First-principles data

Formula; Symmetry; System; Functional; Remark; Result; experimental value
YInAlGaO6; R3; +1% biaxial strain in the (0001) plane, other dimensions held; DFT-r2SCAN; doubtful; hole mass (harmonic mean over directions) 2.112 m_e; -
Sb2PI; P3m1, no. 156; -; PBE+D3(BJ); -; volume 27.5 Å³/atom; -
ordered AlP0.5As0.5; R3m, no. 160; -; DFT-PBE; -; "elastic constant C13 37.32 GPa; elastic constant C33 149.4 GPa; elastic constant C44 38.27 GPa; Poisson's ratio (Hill average) 0.257; Vickers hardness (empirical estimate) 6.543 GPa; longitudinal speed of sound in a polycrystal 6.648 km/s"; -
wurtzite GaP; P63mc; +1.5% uniaxial strain along [1-100]; PET-OMAD-S (machine-learned potential); -; volume 20.3 Å³/atom; unstrained GaP (F-43m): volume 20.24 Å³/atom (diffraction)
GeSi2N4; Pm; -; DFT-PBEsol; -; computed band gap 3.49 eV; -
TaWSe4; P-6m2, no. 187; uniaxially strained by +2% along [11-20]; r²SCAN+rVV10; -; density of states within about 0.2 eV of the Fermi level 0.406 states/eV per atom; -
TiTaNbN3; Pmm2, no. 25; -; DFT-PBEsol; -; volume 10.3 Å³/atom; -
Ge2HfTiO6; Amm2; -; PW91; -; energy of formation -2.31 eV/atom; -
V3AlO6; R3, no. 146; -; DFT-PBE; -; energy of formation -2.12 eV/atom; -
SnHgS2; R-3m, no. 166; -; DFT-PBE; -; computed band gap 0.00 eV; -
ordered Hf0.5Zr0.5O2; Pmmn, no. 59; (001) in-plane biaxial strain of -0.8%; HSE06@PBE; -; computed band gap 6.30 eV; -
TiTa; Cmmm, no. 65; (001) in-plane biaxial strain of +3%; EAM (force field); -; lowest optical phonon at the zone centre (negative if imaginary) 74.49 cm⁻¹; -
SnGeO4; Cmmm; +1.5% uniaxial strain along [010]; DFT-PBE; -; lowest optical phonon at the zone centre (negative if imaginary) 122.2 cm⁻¹; -
CdHgZnSe3; P3m1; -; DFT-PBE; -; "shear modulus (Hill average) 16.55 GPa; Young's modulus (Hill average) 44.39 GPa; elastic constant C11 67.71 GPa; elastic constant C12 37.09 GPa; elastic constant C13 31.34 GPa; elastic constant C33 85.09 GPa"; -
Ca3AsPO8; R3m, no. 160; uniaxially strained by +3% along [11-20]; GLLB-SC; doubtful; hole mass (harmonic mean over directions) 2.843 m_e; -
Li5Cl4Br; I4/mmm; -; PET-OMAD-S (machine-learned potential); -; lowest optical phonon at the zone centre (negative if imaginary) 62.95 cm⁻¹; -